Calculated properties

Task: estimate the PBE+D3(BJ) result for Al2SSe2 [#156] (at 3 GPa).
Answer: length of lattice vector a 3.551 angstrom, mass density 4.250 g/cm^3, avg. NN distance r_NN 2.429 angstrom and avg. 1NN shell distance (Al site) 2.472 angstrom

Q: What does DFT-LDA give for W2Ba3O9 [#167] (under +0.75% shear between [1-100] and [0001])?
A: The calculated band gap E_g is 3.38 eV.

Q: What does revTPSS give for Al2TlCAs [#99] (biaxial ε_∥ = +1%, (001) plane)?
A: The cell volume per atom is 20.7 Å3/atom.

Task: estimate the PBE+D3(BJ) result for InBNP [#160].
Answer: elastic stiffness c44 51.84 GPa

Task: estimate the PET-OMat-S (machine-learned potential) result for Sn2ZnNi [#164] (at 2.5 GPa).
Answer: cell volume per atom 19.1 Å3/atom

Task: estimate the DFT (PBEsol) result for Ni2Co3Si10 [#12].
Answer: cell volume per atom 12.6 Å3/atom

Task: estimate the DFT (PBE) result for Al8SrBa [#65] (+1.6% strain applied along the [100] axis).
Answer: cell volume per atom 23.3 Å3/atom

Q: What does rev-vdW-DF2 give for Mo2SSe3 [#156] (biaxial ε_∥ = +1%, (0001) plane)?
A: The strain energy is 2.533 meV/atom and the mean in-plane stress σ_∥ (positive = tensile) is 2.175 GPa.

Q: What does DFT (PBE) give for V2WHfO8 [#65] (AFM stacking of FM (110) layers)?
A: The mass density is 7.288 g/cm^3 and the avg. NN distance r_NN is 1.972 angstrom.

Q: What does r2SCAN meta-GGA give for ZnLi2OSe [#123]?
A: The electron band mass is 0.21 m₀.

Q: What does r2SCAN meta-GGA give for Cr2Co2SrO8 [#148]?
A: The net magnetic moment μ is 0.00 Bohr magnetons per atom.

Task: estimate the LDA (VWN) result for V2Nb2CN3 [#44].
Answer: mean density of states in a window of roughly ±0.2 eV centred on E_F 0.508 states/eV per atom

Q: What does r2SCAN meta-GGA give for VTi2TaO8 [#47] (using the TaTi2NbO8 cell parameters)?
A: The avg. NN distance r_NN is 1.990 angstrom and the mean bond length between the V site and its 6 nearest neighbours is 2.043 angstrom.

Task: estimate the HSE06@PBE result for Ga4PAs3 [#121] (biaxial ε_∥ = -1.5%, (001) plane).
Answer: calculated direct gap E_g,dir 1.305 eV
In experiments on Ga4PAs3 (alloy, F-43m), the band gap is 1.72 eV (film, photoluminescence).

Q: What does PET-OMat-S (machine-learned potential) give for In4GaN5 [#160]?
A: The incompressibility is 124 GPa.

Task: estimate the GW (G₀W₀@PBE) result for HfZr3O8 [P-4m2] (-2.4% biaxial strain in the (001) plane).
Answer: calculated direct gap E_g,dir 5.913 eV